Within PBEsol, an ultrathin sheet of MoTe4Br (uniaxial strain of +2% in the sheet plane, transverse to the shortest primitive vector) (remark: without LO-TO splitting) is found to have a highest phonon wavenumber at q = 0 (without LO–TO splitting) of 287 cm-1. Within WC, hexagonal CdSe (remark: without LO-TO splitting) is found to have a highest phonon wavenumber at q = 0 (without LO–TO splitting) of 190 cm-1. cubic Be4AgZn (space group F-43m) was studied in PET-OMat-S (machine-learned potential) (remark: without LO-TO splitting), where its highest phonon wavenumber at q = 0 (without LO–TO splitting) equals 703 cm-1. cubic Hf3N4 (space group I-43d) was studied in PBEsol (remark: without LO-TO splitting), where its highest phonon wavenumber at q = 0 (without LO–TO splitting) equals 686 cm-1. orthorhombic PbCd2S3 (space group Cmmm) was studied in PET-OMat-S (machine-learned potential) (remark: without LO-TO splitting), where its highest phonon wavenumber at q = 0 (without LO–TO splitting) equals 282 cm-1. orthorhombic Li2PdSe2 (space group Immm) was studied in PBEsol (remark: without LO-TO splitting), where its highest phonon wavenumber at q = 0 (without LO–TO splitting) equals 449 cm-1. hexagonal TaP (space group P-6m2) (+1.2% (0001) biaxial strain) was studied in PET-OMat-S (machine-learned potential) (remark: without LO-TO splitting), where its highest phonon wavenumber at q = 0 (without LO–TO splitting) equals 362 cm-1. Experimentally, unstrained TaP (non-centrosymmetric body-centred tetragonal (NbAs type), I41md) has a highest zone-centre phonon of 410.9 cm⁻¹ (single crystal, 300 K, polarized micro-Raman). cubic Na2InScF6 (space group Fm-3m) was studied in PET-MAD-S 1.6 (machine-learned potential) (remark: without LO-TO splitting), where its highest phonon wavenumber at q = 0 (without LO–TO splitting) equals 514 cm-1. Within PBE+D3(BJ), HfSnSSe3 (space group P3m1) (at 1.5 GPa) (remark: without LO-TO splitting) is found to have a highest phonon wavenumber at q = 0 (without LO–TO splitting) of 326 cm-1. hexagonal close-packed Cd (-2% (0001) biaxial strain) was studied in MACE-MPA-0 (machine-learned potential) (remark: without LO-TO splitting), where its highest phonon wavenumber at q = 0 (without LO–TO splitting) equals 82 cm-1. cubic BaF2 (space group Fm-3m) was studied in PBE (remark: doubtful; without LO-TO splitting), where its highest phonon wavenumber at q = 0 (without LO–TO splitting) equals 243 cm-1. Measurements on BaF2 (Fm-3m) find a highest zone-centre phonon of 240.9 cm⁻¹ (fluorite, single crystal, 300 K, Raman spectroscopy). beta′-CuZn was studied in PET-MAD-S 1.6 (machine-learned potential) (remark: without LO-TO splitting), where its highest phonon wavenumber at q = 0 (without LO–TO splitting) equals 209 cm-1. cubic ordered Ga0.25Al0.75N (space group P-43m) (P = 4 GPa) was studied in CHGNet 0.3.0 (machine-learned potential) (remark: without LO-TO splitting), where its highest phonon wavenumber at q = 0 (without LO–TO splitting) equals 645 cm-1. Within PBEsol, sphalerite (ZnS) (remark: without LO-TO splitting) is found to have a highest phonon wavenumber at q = 0 (without LO–TO splitting) of 280 cm-1. As measured, it has a highest zone-centre phonon of 278 cm⁻¹ (at 16 K, by Raman scattering). monoclinic GeTi2O6 (space group C2) was studied in MACE-MPA-0 (machine-learned potential) (remark: without LO-TO splitting), where its highest phonon wavenumber at q = 0 (without LO–TO splitting) equals 882 cm-1. MnZnSn2O6 (space group R3) was studied in rigid-ion Morse (force field) (remark: without LO-TO splitting), where its highest phonon wavenumber at q = 0 (without LO–TO splitting) equals 744 cm-1. orthorhombic TlGaSeTe (space group Fmmm) was studied in MACE-MPA-0 (machine-learned potential) (remark: without LO-TO splitting), where its highest phonon wavenumber at q = 0 (without LO–TO splitting) equals 233 cm-1. Within PET-OMAD-S (machine-learned potential), cubic double perovskite Cs2AgInI6 (remark: without LO-TO splitting) is found to have a highest phonon wavenumber at q = 0 (without LO–TO splitting) of 132 cm-1. Within r²SCAN, trigonal MgCdZnTe3 (space group P3m1) (remark: without LO-TO splitting) is found to have a highest phonon wavenumber at q = 0 (without LO–TO splitting) of 268 cm-1. Within optB88-vdW, an ultrathin sheet of HfSiTe (ε_biax = +0.5% in plane) (remark: without LO-TO splitting) is found to have a highest phonon wavenumber at q = 0 (without LO–TO splitting) of 324 cm-1. In2PAs (space group P3m1) (+1% biaxial strain in the (0001) plane) was studied in PET-OMat-S+D3(BJ) (machine-learned potential) (remark: without LO-TO splitting), where its highest phonon wavenumber at q = 0 (without LO–TO splitting) equals 315 cm-1. B2 AuMg (space group Pm-3m) (uniaxial strain ε = +1.2% along [001]) was studied in PBE (remark: without LO-TO splitting), where its highest phonon wavenumber at q = 0 (without LO–TO splitting) equals 189 cm-1. orthorhombic CdZnGeO4 (space group Pmc2_1) was studied in CHGNet 0.3.0 (machine-learned potential) (remark: without LO-TO splitting), where its highest phonon wavenumber at q = 0 (without LO–TO splitting) equals 627 cm-1. Within revPBE, an ultrathin sheet of WS2 (ε_biax = +3% in plane) (remark: without LO-TO splitting) is found to have a highest phonon wavenumber at q = 0 (without LO–TO splitting) of 407 cm-1.